| crystal | space group | functional | remark | K/G | longitudinal sound velocity [km s⁻¹] | shear wave velocity [km s⁻¹] | average speed of sound [km s⁻¹] | characteristic Debye temperature Θ [K] | κ_ph,min [W/(m·K)] | measured |
|---|---|---|---|---|---|---|---|---|---|---|
| Y3Ga4Si2 | C2/m | r²SCAN | metallic, and in good metals electrons carry most of the heat | 1.38 | 5.65 | 3.43 | 3.79 | 416 | 0.95 | - |
| KSn2Se4 | Cm | r2SCAN+rVV10 | - | 2.05 | 2.72 | 1.48 | 1.65 | 154 | 0.31 | - |
| BaSrAg | C2/m | r²SCAN | metallic, and in good metals electrons carry most of the heat | 1.99 | 2.48 | 1.36 | 1.51 | 128 | 0.23 | - |
| Sc2IrAu | P4/mmm | r²SCAN | metallic, and in good metals electrons carry most of the heat | 2.84 | 4.31 | 2.11 | 2.37 | 269 | 0.69 | - |
| HfSnBi | P4/nmm | r2SCAN+rVV10 | metallic, and in good metals electrons carry most of the heat | 1.66 | 3.80 | 2.20 | 2.44 | 250 | 0.54 | - |
| BaFe(CO3)2 | P-1 | r2SCAN+U | - | 3.01 | 5.09 | 2.44 | 2.75 | 351 | 1.0 | - |
| YPd2Ge | Pnma | r²SCAN | metallic, and in good metals electrons carry most of the heat | 2.78 | 4.70 | 2.31 | 2.60 | 294 | 0.75 | - |
| Hg3ZnSe4 | I-42m | r2SCAN+rVV10 | - | 3.57 | 3.18 | 1.44 | 1.62 | 161 | 0.37 | - |
| HfTiCoIr | F-43m | r²SCAN | metallic, and in good metals electrons carry most of the heat | 2.46 | 4.81 | 2.47 | 2.77 | 330 | 0.87 | - |
| AgSn5Te6 | C2/m | r2SCAN+rVV10 | metallic, and in good metals electrons carry most of the heat | 2.40 | 3.38 | 1.75 | 1.96 | 187 | 0.39 | - |
| TaNbGaC | P63mc | r²SCAN | metallic, and in good metals electrons carry most of the heat | 1.69 | 5.88 | 3.38 | 3.76 | 461 | 1.2 | - |
| Sr2RuPt3Ge4 | P-4m2 | r²SCAN | metallic, and in good metals electrons carry most of the heat | 2.31 | 4.30 | 2.25 | 2.52 | 280 | 0.68 | - |
| MnNiAs | Pnma | r²SCAN | metallic, and in good metals electrons carry most of the heat | 3.14 | 4.87 | 2.30 | 2.59 | 321 | 0.91 | - |
| Sc2Pd4GaSn | R-3m | r²SCAN | metallic, and in good metals electrons carry most of the heat | 4.33 | 4.55 | 1.91 | 2.16 | 252 | 0.71 | - |
| monoclinic Ga2O3 | - | r²SCAN | - | 2.29 | 6.98 | 3.67 | 4.10 | 557 | 1.7 | Debye temperature = 562 K (single crystal, from elastic constants measured by resonant ultrasound spectroscopy) |
| Ca2Ni6P3 | P-62m | r²SCAN | metallic, and in good metals electrons carry most of the heat | 1.86 | 6.29 | 3.52 | 3.92 | 484 | 1.3 | - |
| RhPt3B2 | Pm | r²SCAN | metallic, and in good metals electrons carry most of the heat | 5.31 | 4.48 | 1.74 | 1.97 | 251 | 0.81 | - |
| Ti2SnTaO8 | Cmmm | r2SCAN+U | - | 2.08 | 7.64 | 4.14 | 4.62 | 613 | 1.8 | - |
| Sr2PtSn6 | P-3m1 | r²SCAN | metallic, and in good metals electrons carry most of the heat | 2.31 | 3.31 | 1.73 | 1.94 | 193 | 0.42 | - |
| TiTa4Nb4 | I4/mmm | r²SCAN | metallic, and in good metals electrons carry most of the heat | 4.06 | 4.46 | 1.92 | 2.17 | 247 | 0.67 | - |
| AlAsO4 | I-4 | r²SCAN | - | 1.20 | 4.15 | 2.61 | 2.87 | 337 | 0.81 | - |
| Y3NiZn3Ge2 | P-62m | r²SCAN | metallic, and in good metals electrons carry most of the heat | 1.65 | 4.98 | 2.88 | 3.20 | 358 | 0.84 | - |
| Mn3S4 | P-1 | r²SCAN | - | 1.76 | 5.11 | 2.91 | 3.23 | 365 | 0.88 | - |
| ScPd2Au6 | C2/m | r²SCAN | metallic, and in good metals electrons carry most of the heat | 3.79 | 3.63 | 1.60 | 1.81 | 209 | 0.57 | - |